Crystal, Symmetry, Method, Remark, Result, measured
monoclinic Ba2GaGeN, #11, r2SCAN meta-GGA, -, theoretical Eg (direct) 0.52 eV, -
Gd4O4Se3, Amm2, HSE06 hybrid DFT, -, theoretical Eg (direct) 2.08 eV, "Gd4O4Se3 (C2/m): band gap = 1.46 eV (powder, diffuse reflectance)"
(CS2)(S12), R-3m, HSE06+D3, -, theoretical Eg (direct) 3.51 eV; crystal density 2.06 g cm⁻³; energy relative to the most stable decomposition products 78 meV/atom, -
rhombohedral BaGa2As2O7, #155, r2SCAN meta-GGA, -, theoretical Eg (direct) 4.63 eV, -
wakefieldite (yttrium vanadate), -, HSE06 hybrid DFT, -, theoretical Eg (direct) 4.59 eV; crystal density 4.26 g cm⁻³; energy relative to the most stable decomposition products -201 meV/atom, "band gap = 3.8 eV, density = 4.22 g/cm³ (298 K)"
cubic lanthanum stannate, #227, HSEsol, -, theoretical Eg (direct) 4.59 eV; theoretical band gap with SOC 4.58 eV; crystal density 6.95 g cm⁻³; energy relative to the most stable decomposition products -120 meV/atom, "optical gap = 3.93 eV (cubic, hydrothermal powder, 13 nm crystallites, from absorption edge, UV-vis diffuse reflectance), band gap = 4.3 eV (pyrochlore)"
orthorhombic LaScO3, Pnma, HSE06 hybrid DFT, -, theoretical Eg (direct) 5.86 eV, band gap = 6.0 eV (onset of optical conductivity)
cubic AcSb, #225, HSE06 hybrid DFT, -, theoretical Eg (direct) 0.68 eV, -
hexagonal Bi3(TeO6)(BO3), #173, r2SCAN meta-GGA, -, theoretical Eg (direct) 3.42 eV, -
wurtzite lanthanum mononitride, #186, r2SCAN+rVV10, -, theoretical Eg (direct) 1.64 eV, -
monoclinic Y10Ta4O25, #6, HSE06 hybrid DFT, -, theoretical Eg (direct) 4.97 eV; theoretical band gap with SOC 4.86 eV, -
orthorhombic CrSI, #59, HSE06 hybrid DFT, -, theoretical Eg (direct) 1.52 eV, -
monoclinic LiSm2FeO6, #14, HSE06 hybrid DFT, 4f levels left out, theoretical Eg (direct) 2.96 eV; theoretical band gap with SOC 2.83 eV, -
trigonal Y6MnSi2S14, #143, HSE06 hybrid DFT, -, theoretical Eg (direct) 2.59 eV, -
γ-indium sesquiselenide, -, HSE06 hybrid DFT, -, theoretical Eg (direct) 1.95 eV; theoretical band gap with SOC 1.86 eV, band gap = 1.81 eV (γ)
orthorhombic YInTe3, #40, r2SCAN meta-GGA, -, theoretical Eg (direct) 1.23 eV, -